formula & space group & system & method & remark & result & measured \\
\hline
delafossite AgAlO$_2$ & R$\bar{3}$m, No. 166 & at 6 GPa & PET-OMAD-S (machine-learned potential) & - & VRH shear modulus G 62.82 GPa; Young's modulus (Voigt–Reuss–Hill average) 170.1 GPa; single-crystal elastic constant C11 337.0 GPa; single-crystal elastic constant C12 100.4 GPa; single-crystal elastic constant C13 88.01 GPa; single-crystal elastic constant C33 550.6 GPa & - \\
zinc-blende BeSe & F-43m & +2.4% biaxial strain in the (111) plane, other dimensions held & SevenNet-l3i5 (machine-learned potential) & - & lowest Γ-point phonon frequency excluding acoustic modes (imaginary reported as negative) 429.5 cm^-1 & - \\
monoclinic CaInLiS$_3$ & C2/m, No. 12 & - & r2SCAN+rVV10 & - & computed electronic band gap 1.9 eV & - \\
Hf2ZrN & Cmmm & - & DFT-HSE06 & - & polycrystalline transverse sound velocity 2.742 km s⁻¹; Debye temperature Θ$_D$ from the average sound velocity 348.3 K & - \\
tetragonal Hf$_2$MoCu & P4/mmm, No. 123 & - & r2SCAN+SOC & - & ΔH$_f$ -0.1 eV atom⁻¹ & - \\
hexagonal Ta$_3$C$_2$As & P6$_3$/mmc, No. 194 & - & DFT-PBEsol & - & atomic volume 13 Å³ per atom & - \\
cubic HfIrCo$_4$ & F$\bar{4}$3m, No. 216 & - & SevenNet-l3i5 (machine-learned potential) & - & aggregate compressional wave velocity V$_P$ 4.694 km s⁻¹; polycrystalline transverse sound velocity 2.412 km s⁻¹; Debye temperature Θ$_D$ from the average sound velocity 342.3 K & - \\
monoclinic Cd$_2$ZnO$_3$ & Cc, No. 9 & at 2.5 GPa & r2SCAN50 & - & atomic volume 14 Å³ per atom & - \\
tetragonal LiO & P4$_2$/mnm, No. 136 & -2% biaxial strain in the (001) plane & DFT (LDA) & - & atomic volume 9 Å³ per atom & unstrained LiO (P63/mmc): volume = 8.47 Å³/atom (diffraction) \\
orthorhombic SrCa$_2$Ga$_4$ & Immm, No. 71 & - & DFT-HSE06 & doubtful: differences from other cells or methods may come from unequal k-meshes, smearings or other settings; without LO-TO splitting & maximum zone-center phonon frequency (no LO-TO splitting) 214 cm^-1 & - \\
HfZrGe2O8 & I-4m2 & - & DFT-r2SCAN & without LO-TO splitting & maximum zone-center phonon frequency (no LO-TO splitting) 915 cm^-1 & - \\
rhombohedral Ba$_2$AuO$_2$Cl & R$\bar{3}$m, No. 166 & - & DFT-r2SCAN & - & atomic volume 26 Å³ per atom & - \\